ordered Sc<sub>0.5</sub>Ga<sub>0.5</sub>N in Pmmn, orthorhombic by GGA-PBE → energy of formation -0.92 eV/atom
WTi3O8 in Cmmm by GGA-PBEsol (remark: doubtful: it includes the strain energy of another functional's geometry) → energy of formation -2.83 eV/atom
ordered W<sub>0.5</sub>Mo<sub>0.5</sub>SSe in P-6m2, hexagonal by GGA-PBE (remark: doubtful: it includes the strain energy of another functional's geometry) → energy of formation -0.75 eV/atom
GaB<sub>3</sub>N<sub>2</sub>As<sub>2</sub> in P3m1, trigonal by LDA (remark: doubtful: it includes the strain energy of another functional's geometry) → energy of formation 0.36 eV/atom
SnSi2Ge3 in Imm2 by GGA-PBE → energy of formation 0.05 eV/atom
ordered Ta<sub>1.5</sub>Nb<sub>0.5</sub>Se<sub>5</sub> in P4mm, tetragonal by GGA-PBE → energy of formation -0.28 eV/atom
strontium nickel manganese oxide (SrNiMn<sub>2</sub>O<sub>6</sub>) in C2/m, monoclinic by PBE+U → energy of formation -1.96 eV/atom
strontium tin silicide (SrSn<sub>2</sub>Si<sub>2</sub>) in P-3m1, trigonal by GGA-PBE → energy of formation -0.11 eV/atom
lithium cobalt tantalum oxide (Li<sub>2</sub>Co<sub>3</sub>TaO<sub>8</sub>) in R-3m, rhombohedral by WC (remark: doubtful: it includes the strain energy of another functional's geometry) → energy of formation -1.76 eV/atom
GaGe11 in Cm by GGA-PBEsol → energy of formation 0.15 eV/atom
Sc2PI3 in P4/mmm by BLYP → energy of formation -1.07 eV/atom
strontium scandium tantalum oxide (Sr<sub>2</sub>ScTaO<sub>6</sub>) in R-3, rhombohedral by r²SCAN (remark: doubtful: it includes the strain energy of another functional's geometry) → energy of formation -3.50 eV/atom
VO<sub>2</sub>(R) by LDA → energy of formation -2.77 eV/atom; vs observed: formation enthalpy = -713 kJ/mol (tetragonal)
LuAgNF in R3m, rhombohedral by PBE+D3(BJ) → energy of formation -1.55 eV/atom
SrGeCO in P3m1, trigonal by GGA-PBEsol → energy of formation 0.14 eV/atom
ordered Sn<sub>0.375</sub>Si<sub>0.625</sub> in P3m1, trigonal by LDA (remark: doubtful: it includes the strain energy of another functional's geometry) → energy of formation 0.14 eV/atom
Ba<sub>2</sub>NiSbO<sub>6</sub> in Fm-3m, cubic by PBE+U → energy of formation -2.27 eV/atom
In3GaS4 in I-42m by GGA-PBEsol → energy of formation -0.49 eV/atom
niobium zirconium titanium nitride (Nb<sub>2</sub>ZrTi<sub>2</sub>N<sub>5</sub>) in Cm, monoclinic by PET-OMat-S (machine-learned potential) → energy of formation -1.44 eV/atom
SrAg<sub>4</sub>PBi in R3m, rhombohedral by SCAN (remark: doubtful: it includes the strain energy of another functional's geometry) → energy of formation -0.25 eV/atom
ordered W<sub>0.5</sub>Mo<sub>0.5</sub>O<sub>3</sub> in P2<sub>1</sub>/m, monoclinic by rev-vdW-DF2 → energy of formation -2.15 eV/atom
monoclinic H<sub>2</sub>CdO<sub>2</sub> by SevenNet-0+D3(BJ) (machine-learned potential) → energy of formation -1.14 eV/atom; vs observed: H2CdO2 (P-3m1): formation enthalpy = -560.7 kJ/mol (298.15 K, precipitated)
CdSnSeTe in R3m by r²SCAN (remark: doubtful: it includes the strain energy of another functional's geometry) → energy of formation -0.41 eV/atom
potassium bismuth niobium oxide (KBiNb<sub>2</sub>O<sub>6</sub>) in Fm-3m, cubic by r²SCAN → energy of formation -2.28 eV/atom
indium aluminum phosphide (InAl<sub>5</sub>P<sub>6</sub>) in P3m1, trigonal by PET-OMAD-S+D3(BJ) (machine-learned potential) → energy of formation -0.44 eV/atom
intermetallic Ni<sub>2</sub>CoPtAl<sub>4</sub> in P4/mmm, tetragonal by MACE-MPA-0 (machine-learned potential) → energy of formation -0.72 eV/atom
SnReS<sub>3</sub>Se in P3m1, trigonal by MACE-MPA-0 (machine-learned potential) (remark: doubtful: it includes the strain energy of another functional's geometry) → energy of formation -0.09 eV/atom
orthorhombic KNbO<sub>3</sub>, relaxed from Pm by revPBE → energy of formation -2.45 eV/atom; vs observed: formation enthalpy = -1336 kJ/mol (orthorhombic perovskite, powder, 298 K, oxide melt solution calorimetry with thermochemical cycle)
Pt10GaAlP2 in Pmmm by SevenNet-0 (machine-learned potential) → energy of formation -0.55 eV/atom
barium zirconium tin oxide (Ba<sub>2</sub>ZrSnO<sub>6</sub>) in P4/mmm, tetragonal by r²SCAN → energy of formation -3.09 eV/atom
SiC in P-6m2 by GGA-PBE (remark: doubtful: it includes the strain energy of another functional's geometry) → energy of formation 1.04 eV/atom; vs observed: SiC (β, cubic, F-43m): formation enthalpy = -65.3 kJ/mol (298 K)
hafnium ruthenium nickel silicide (HfRu<sub>2</sub>NiSi<sub>4</sub>) in Pm, monoclinic by GGA-PBEsol → energy of formation -0.52 eV/atom